DFT results

At the r2SCAN meta-GGA level, the (110) surface of fluorite-type PtAl2 [Fm-3m] (8.3 Å film) shows a mean distance to the nearest neighbour of 2.494 Å, a distance between the film's outermost nuclei of 6.060 Å and a shortest distance between two atoms of 2.490 Å.
According to GGA-PBEsol, a neutral Ni-on-Cu antisite in Ni4AgCuSn2 [R-3m] (32-atom cell) has a mean outward shift of the defect site's first shell of neighbours of 0.009 Å and a largest shift of a host atom of 0.026 Å.
At the MS2 level, Sn_In in In2GaTe3 [P-3m1, No. 164] (25% Sn) shows a density of states within about 0.4 eV of the Fermi level of 0.389 states/eV per atom.
At the PET-MAD-S 1.6 (machine-learned potential) level, W2MoSi6 [C222] shows a lowest optical phonon at the zone centre (negative if imaginary) of 150.8 cm⁻¹.
According to r2SCAN meta-GGA, the (110) surface of B2 CoFe [Pm-3m] (10.0 Å film) has a magnetic moment of 2.37 μB/atom.
According to PET-OMat-S (machine-learned potential), full-Heusler VCo2Sn (110) (6.3 Å film) has a surface energy of 1.50 J/m2.
According to HSE06 hybrid DFT, B1 SrS has a calculated widest gap near the Fermi level of 3.481 eV and a calculated gap between filled and empty levels of 3.481 eV. Experiment gives it a band gap of 4.3 eV (rock salt, indirect).
According to GGA-PBE, HfPdSi [Pnma] has a lattice constant a of 6.614 Å, a lattice constant b of 3.888 Å, a lattice constant c of 7.619 Å, a density of 10.61 g/cm³, a mean distance to the nearest neighbour of 2.578 Å and a shortest distance between two atoms of 2.494 Å. In experiments on it, a = 6.57, b = 3.874, c = 7.565 Å (diffraction, on the paper's own axes).
According to PBE0+D3(BJ)-ATM, Cd_In in ScInSi2O7 [C2, No. 5] (1 in 4) has a calculated widest gap near the Fermi level of 4.923 eV, a calculated gap between filled and empty levels of 1.092 eV, a net spin moment of the cell of 1 μB and a largest spin moment on one atom of 0.197 μB.
At the r2SCAN meta-GGA level, Va_Ge^0 (site 7 of 7) in Sn2SiGe7 [Cm, No. 8] (30-atom cell) shows a mean outward shift of the defect site's first shell of neighbours of -0.268 Å and a largest shift of a host atom of 0.311 Å.
At the GGA-PBEsol level, Ge3C [P3m1, No. 156] shows a lattice constant a of 3.588 Å and a lattice constant c of 6.129 Å.
According to GGA-PBEsol, NiPt3As8 [R-3] has a volume of 17.3 Å³/atom.
According to WC, MnP-type NiSi (100) (7.7 Å film) (remark: doubtful: it includes the strain energy of another functional's geometry) has a surface energy of 2.40 J/m2.
According to r²SCAN+rVV10, Hg3ZnSe2Te2 (010) [Cm, No. 8] (4.4 Å film) (remark: doubtful: it includes the strain energy of another functional's geometry) has a surface energy of 0.25 J/m2.
At the GGA-PBEsol level, NbWCSi [Pmm2, No. 25] shows a bulk modulus of 239 GPa.
At the GGA-PBEsol level, Ta2AsP (010) [Imm2, No. 44] (6.8 Å film) shows a work function of 4.80 eV.
At the r2SCAN meta-GGA level, Nb_Ti in HfTiO4 [P21, No. 4] (25% Nb) shows a net spin moment of the cell of 1 μB and a largest spin moment on one atom of 0.313 μB.
At the rigid-ion Morse (force field) level, the (100) surface of theta-Al2O3 [C2/m] (11.6 Å film) shows a surface energy of 1.72 J/m2. Measurements on Al2O3 (phase not stated) find a mean surface energy of 0.905 J/m² (face).
According to GGA-PBEsol, P_i^0 in wurtzite AlP (36-atom cell) (remark: doubtful) has a net spin moment of the cell of 0.500 μB and a largest spin moment on one atom of 0.063 μB.
At the r2SCAN meta-GGA level, Tl2AlInSe4 (100) [I-42m, No. 121] (4.0 Å film) shows a surface energy of 0.24 J/m2.
According to vdW-DF-cx, delta′-Ti2N (110) (7.3 Å film) has a density of states within about 0.2 eV of the Fermi level of 0.938 states/eV per atom.
According to MACE-MPA-0 (machine-learned potential), Va_O^0 in delafossite CuInO2 (28-atom cell, from the pure elements) has a formation energy of 4.20 eV.
According to DFT-LDA, Te substituting for Se (site 2 of 2) in KSbSe2 [P2/c] (1 in 16) (remark: doubtful: it includes the strain energy of another functional's geometry) has a substitution energy of 0.46 eV.
At the rSCAN level, Sn substituting for Nb in rock-salt NbC [Fm-3m] (25% Sn) shows a density of states within about 0.4 eV of the Fermi level of 0.414 states/eV per atom.
At the GGA-PBEsol level, L12 Au3Li shows a formation energy of -0.36 eV/atom.
At the r2SCAN meta-GGA level, Va_Si^0 (next to 2 Si and 6 Zr) in ZrSi2 [Cmcm, No. 63] (30-atom cell) shows a mean outward shift of the defect site's first shell of neighbours of -0.043 Å and a largest shift of a host atom of 0.266 Å.
According to vdW-DF, HfZrSn2O8 [P222, No. 16] (remark: doubtful) has a hole mass (harmonic mean over directions) of 1.706 m_e.
According to HSE06@PBE, the (11-20) surface of Sn2GeSeTe2 [P3m1] (8.7 Å film) has a calculated band gap of 1.07 eV.
At the GGA-PBE level, HgSn3 (0001) [P63/mmc, No. 194] (5.5 Å film) (remark: doubtful: it includes the strain energy of another functional's geometry) shows a surface energy of 0.23 J/m2.
At the WC level, HfIr3 [Pm-3m] shows a density of states within about 0.4 eV of the Fermi level of 0.703 states/eV per atom.
At the r2SCAN meta-GGA level, Rh3Si2 [P-3m1] shows a lattice constant a of 3.966 Å and a lattice constant c of 5.060 Å.
According to GGA-PBEsol, MnP-type PdGe has a density of states within about 0.4 eV of the Fermi level of 0.287 states/eV per atom.